First-principles data

formula & space group & system & experiment & functional & result \\
\hline
BaPtSi$_3$ & I4mm, no. 107 & Vac$_{Si}^{×}$ defect (5-fold site), cell size N$_{atoms}$ = 25 & - & PBE & DOS within ~0.4 eV of E$_F$ 0.322 states/eV per atom \\
Bi$_2$SeS$_2$ & Pnma, no. 62 & - & - & r2SCAN & highest Γ-point phonon frequency of the simulation cell 288.3 cm⁻¹ \\
In$_2$Al$_3$SbAs$_4$ & P1, no. 1 & Vac$_{Al}^{×}$ defect (site 1 of 3), 30 atoms per supercell, pure elements as reference & - & PET-OMat-S (machine-learned potential) & formation energy E$_f$ 1.84 eV \\
CaHfO2F2 & R3m & (11-20) surface, 5.5 Å film & - & HSE06@PBE & ionization potential 8.22 eV \\
Ti$_2$GeSi$_3$ & C2, no. 5 & Si$_{Ti}^{×}$ defect (next to 3 Ge and 7 Si), cell size N$_{atoms}$ = 36 & - & PBEsol & mean radial displacement of the defect's first coordination shell (positive outward) 0.047 angstrom; largest host-atom relaxation distance 0.206 angstrom \\
LiC & Immm, no. 71 & P$_{C}$ defect, site fraction 1/16 & - & PBEsol & unit-cell edge length a 3.586 angstrom; length of lattice vector b 4.881 angstrom; lattice constant c 5.370 angstrom; mean distance between the dopant and the closest atom 1.629 angstrom; per-atom volume change ΔV/V$_0$ 3.100 % \\
3R-MoS2 & R3m & sheet, 1 layer & MoS2 (P63/mmc): electron affinity 4 eV & HSE06@PBE & CBM depth below vacuum 3.67 eV \\
zinc-blende BP & F-43m & (110) surface, 6.4 Å film & - & PBE & CBM depth below vacuum 5.12 eV \\
(010) SrCaSn surface & Pnma, no. 62 & 10.3 Å thick film & - & HSE06@PBE & calculated smallest direct gap 0.554 eV \\
HgZn$_2$SeTe$_2$ & P3m1, no. 156 & - & - & PET-MAD-S 1.6 (machine-learned potential) & formation energy from the elements -0.48 eV per atom \\
SiGe & R3m, no. 160 & Ga$_{Si}$ defect (next to 1 Ge and 3 Si), biaxial ε$_∥$ = +0.5% in (0001) ({111} in cubic indices), 1/16 substitution & - & PBEsol & unit-cell edge length a 7.875 angstrom; lattice constant c 9.597 angstrom; per-atom volume change ΔV/V$_0$ 0.131 % \\
Mo$_2$ZrTiO$_8$ & C222, no. 21 & - & - & PBEsol & DOS within ~0.4 eV of E$_F$ 0.447 states/eV per atom; near-E$_F$ spin polarization 59.70 %; max. atomic spin moment m$_s$ 1.357 Bohr magnetons \\
Mo$_2$SeTe$_3$ & P3m1, no. 156 & Bi$_{Te}$ defect (site 6 of 6), site fraction 1/18 & - & HSEsol & calculated widest band gap in the vicinity of the Fermi level 0.406 eV; calculated gap between the highest occupied and lowest unoccupied levels 0.000 eV; max. atomic spin moment m$_s$ 0.168 Bohr magnetons \\
LiAlBr4 (lithium tetrabromoaluminate) & Cmmm & (100) face, 16.8-Å-thick slab & - & PBEsol & CBM depth below vacuum 5.37 eV \\
Nb & Im-3m & (110) surface, 7.0 Å film & work function 4.63 eV ((110) face) & LDA & work function φ 4.79 eV \\
Ga4TeSe3 & P3m1 & neutral Ga-on-Te antisite, 32-atom cell, from the pure elements & - & PBE+D3(BJ) & formation energy E$_f$ 2.14 eV \\